Simulation summary

* Ruddlesden-Popper Ba2ZrO4 in I4/mmm: hybrid DFT (HSE06) unit-cell edge length a 4.187 angstrom, unit-cell parameter c 13.42 angstrom, mass density 6.069 g/cc, mean nearest-neighbor separation 2.249 angstrom, distance from Ba to its farthest first-shell neighbor 2.964 angstrom; vs measured: a = 4.205, c = 13.587 Å (diffraction)
* Ba₃OS₄Ti in R3m, no. 160: PBEsol+U calculated bandgap energy 2.12 eV
* AgMgSr₂ in Amm2, no. 38: TPSS calculated bandgap energy 0.00 eV
* Sr2CoZnO2Se2 in P3m1: DFT (r2SCAN) (remark: not the ground state) softest optical mode frequency at q = 0 (negative if unstable) 58.05 1/cm
* ordered Ba₀.₅Ca₀.₅PtO₃ in Amm2, no. 38: DD-r2SCANH calculated lowest direct bandgap 2.616 eV
* As₄BeCdGe₂ in I4̄, no. 82: SevenNet-0 (machine-learned potential) (remark: without LO-TO splitting) top zone-centre optical mode 410 1/cm
* 27R-CSi in R3m, no. 160, uniaxial strain ε = +1% along [0001]: DFT (r2SCAN) unit-cell edge length a 3.076 angstrom, unit-cell parameter c 68.68 angstrom, mass density 3.195 g/cc, mean nearest-neighbor separation 1.887 angstrom, minimum distance from Si to its nearest neighbors 1.886 angstrom, distance from Si to its farthest first-shell neighbor 1.909 angstrom; vs measured: unstrained CSi (27R, R3m): a = 3.073, c = 67.86 Å, density 3.21 g/cm³
* Mo₃Nb in Cmcm, no. 63: PET-OMAD-S (machine-learned potential) polycrystalline shear modulus in the Voigt-Reuss-Hill approximation 80.55 GPa, polycrystalline Young's modulus (Hill) 216.6 GPa, ν (Hill average) 0.345, isotropic aggregate VP 5.828 km s⁻¹, isotropic aggregate VS 2.837 km s⁻¹, Debye characteristic temperature from elastic data 378.2 K
* CaLaMg₄ in Imm2, no. 44, keeping the CaLaIn₄ lattice: DFT (PBEsol) (remark: without LO-TO splitting) top zone-centre optical mode 286 1/cm
* Al₂BN₂P in Imm2, no. 44: DFT (r2SCAN) mean atomic volume 11.1 Å3/atom
* ordered PbGe₀.₅Sn₀.₅ in R3̄m, no. 166: BEEF-vdW mean atomic volume 38.3 Å3/atom
* Hf2PtPd in Cmmm: DFT (PBEsol) (remark: doubtful: it relaxed to a cell whose proportions differ from the given one's by over 8%) mean atomic volume 17.7 Å3/atom
* CaSn₄ in I4/mmm, no. 139: DFT (PBEsol) (remark: doubtful: the cell is unstable against strain in DFT) C11 31.24 GPa, C12 51.62 GPa, C13 39.57 GPa, C33 79.09 GPa, C44 -6.70 GPa
* Ag3AuTeSe in R3: hybrid DFT (HSE06) calculated lowest direct bandgap 1.456 eV
* wolframite-type NiMoO4 in P2/c: hybrid DFT (HSE06) (remark: not the ground state) calculated bandgap energy 3.10 eV; vs measured: band gap 1.7 eV (polycrystal, 295 K, optical reflectance edge)
* CaMgAgEu in F-43m: hybrid DFT (HSE06) (remark: not the ground state) C44 15.08 GPa, maximum site-projected spin moment 7.127 Bohr magnetons, ν (Hill average) 0.301, isotropic aggregate VP 2.982 km s⁻¹, isotropic aggregate VS 1.591 km s⁻¹, Debye characteristic temperature from elastic data 169.2 K
* OTi₂ in Pnnm, no. 58: r2SCAN+SOC density of states within about 0.2 eV of the Fermi energy 0.339 states/eV per atom
* MgSc2Ir in Fm-3m: r2SCAN+SOC mean atomic volume 18.5 Å3/atom
* Al₂As₃Ga₄P₃ in P4̄m2, no. 115, uniaxial strain ε = +1.5% along [100]: DFT (PBEsol) (remark: doubtful) average high-frequency dielectric constant 10.95, long-wavelength index of refraction (isotropic average) 3.309
* BaHOBr in P63mc: DFT (PBEsol) εs 7.4
* CaGePdRuSi in C222₁, no. 20: AM05 density of states within about 0.4 eV of the Fermi energy 0.420 states/eV per atom
* CMgN₂ in P6₃/mmc, no. 194, +6.75% [11̄00]/[0001] shear strain: DFT (PBEsol) strain energy 0.729 meV atom⁻¹, shearing stress (τ) 0.489 GPa
* Nb₂Pt in I4/mcm, no. 140, under an applied pressure of 6 GPa: hybrid DFT (HSE06) density of states within about 0.2 eV of the Fermi energy 0.662 states/eV per atom
* CoCu₂In₂ in P3m1, no. 156, under an applied pressure of 16 GPa: DFT-LDA density of states within about 0.2 eV of the Fermi energy 0.633 states/eV per atom, maximum site-projected spin moment 0.000 Bohr magnetons